First-principles data

LDA run on ordered NiCl1.5Br0.5 (No. 12), +1% (001) biaxial strain finished: hole mass (harmonic mean over directions) = 1.095 m_e, largest spin moment on one atom = 1.400 μB
WC run on GaB5P3As3 (No. 156), under uniaxial strain of +1.5% in the [0001] direction finished: calculated band gap = 0.0 eV
PBE run on Ca2CdZnO4 (No. 6) finished: mean distance from the Ca site to its 4 nearest neighbours = 2.254 Å
r2SCAN run on PbSiO3 (Pm-3m), on the lattice of PbGeO3 finished: bulk modulus = 137 GPa; vs measured: unstrained PbSiO3 (P2/c): bulk modulus 52 GPa (synchrotron X-ray diffraction in a diamond anvil cell with helium)
PBE run on HfAl (No. 187) finished: density of states within about 0.2 eV of the Fermi level = 1.121 states/eV per atom, mean Fermi velocity = 3.637 10⁵ m/s
PET-OMAD-S+D3(BJ) (machine-learned potential) run on ordered In0.5Ga0.5Se (No. 160) finished: lowest optical phonon at the zone centre (negative if imaginary) = 40.12 cm⁻¹
PBE run on Ta3RuCo2Si3 (No. 51) finished: largest spin moment on one atom = 0.510 μB
r2SCAN+SOC run on MoSiC2 (P3m1), +1% biaxial strain in the (10-10) plane finished: mean Fermi velocity = 3.675 10⁵ m/s, energy relative to the unstrained cell = 3.229 meV/atom, mean in-plane stress, positive in tension = 4.408 GPa
PBEsol run on GeSi11 (No. 8), -0.8% (001) biaxial strain finished: volume = 20 Å³/atom
LDA run on ordered Mg0.2Zn0.8O (No. 160), (0001) in-plane biaxial strain of -2.25%, no out-of-plane cell relaxation finished: energy relative to the unstrained cell = 13.27 meV/atom, mean in-plane stress, positive in tension = -8.503 GPa
MACE-MPA-0 (machine-learned potential) run on BaCoFeAs2 (No. 119), -1% (001) biaxial strain finished: volume = 20 Å³/atom
PBE+D4 run on InGa3Al2N6 (No. 156), +1.5% (0001) biaxial strain finished: mean electron effective mass = 0.17 m_e
PBE run on A15 Nb3Ga finished: lattice constant a = 5.180 Å, density = 8.327 g/cm³, mean distance to the nearest neighbour = 2.666 Å; vs measured: a = 5.176 Å (A15)
SevenNet-l3i5 (machine-learned potential) run on rock salt gallium phosphide (No. 225) finished: bulk modulus = 82 GPa; vs measured: GaP (cubic, F-43m): bulk modulus 89 GPa
PET-MAD-S 1.6 (machine-learned potential) run on ordered AlAs0.5Sb0.5 (No. 160) finished: lowest optical phonon at the zone centre (negative if imaginary) = 62.24 cm⁻¹
GW (G₀W₀@PBE) run on ordered Si0.5Ge0.5O2 (No. 216) finished: calculated smallest direct gap = 7.325 eV
MACE-MPA-0 (machine-learned potential) run on Ga2AlAs3 (No. 8) finished: bulk modulus = 71 GPa
LDA run on Cu4In3AlO8 (P2/m) (remark: doubtful: it includes the strain energy of another functional's geometry) finished: formation energy = -1.5 eV/atom
PBEsol run on Si2GeO6 (No. 21) finished: formation energy = -2.5 eV/atom
r2SCAN run on Ru4Pt2NiAl7 (P4mm) finished: volume = 13 Å³/atom
PBEsol run on Fe2CoNiB4 (Pm) finished: formation energy = -0.4 eV/atom
PBEsol run on SnSiO4 (R-3m) (remark: doubtful) finished: hole mass (harmonic mean over directions) = 2.335 m_e
PBE run on nickel selenide (NiSe) (No. 166) finished: net magnetic moment = 0.0 μB/atom
PET-MAD-S 1.6+D3(BJ) (machine-learned potential) run on ordered Na0.75Li0.25S (No. 164), -1.2% (0001) biaxial strain finished: energy relative to the unstrained cell = 1.639 meV/atom, mean in-plane stress, positive in tension = -1.133 GPa
HSE06 run on perovskite RbMnF3 (Pm-3m) finished: largest spin moment on one atom = 4.608 μB
PBE run on ScPb2BiO6 (No. 38) finished: density = 8.363 g/cm³, mean distance to the nearest neighbour = 2.146 Å, lattice constant a = 8.382 Å, lattice constant b = 5.979 Å, lattice constant c = 6.056 Å, mean distance from the Bi site to its 4 nearest neighbours = 2.100 Å
PBEsol run on NaCoZr2F11 (No. 12), under uniaxial strain of +2% in the [010] direction finished: volume = 14 Å³/atom; vs measured: unstrained NaCoZr2F11 (C2/m): volume 13.98 Å³/atom (293 K, diffraction)
PBEsol run on In4GaAlN6 (No. 8), under uniaxial strain of +1% in the [001] direction finished: energy relative to the unstrained cell = 0.708 meV/atom, uniaxial stress, positive in tension = 1.680 GPa
PBEsol run on La3Ni4Si4 (Immm) finished: density of states within about 0.4 eV of the Fermi level = 0.796 states/eV per atom
mBJ run on cubic PbTiO3 (Pm-3m), started as Pmmm finished: calculated smallest direct gap = 2.151 eV
r2SCAN+rVV10 run on InGaZnO4 (R3m), +1.6% biaxial strain in the (0001) plane, other dimensions held finished: energy relative to the unstrained cell = 7.486 meV/atom, mean in-plane stress, positive in tension = 6.233 GPa
r2SCAN run on Si3GeN4SeO (No. 1), P1-ordered, unlike-pair fraction 54% (remark: doubtful: it includes the strain energy of another functional's geometry) finished: energy relative to the P1 order with 46% unlike pairs = 62.97 meV/atom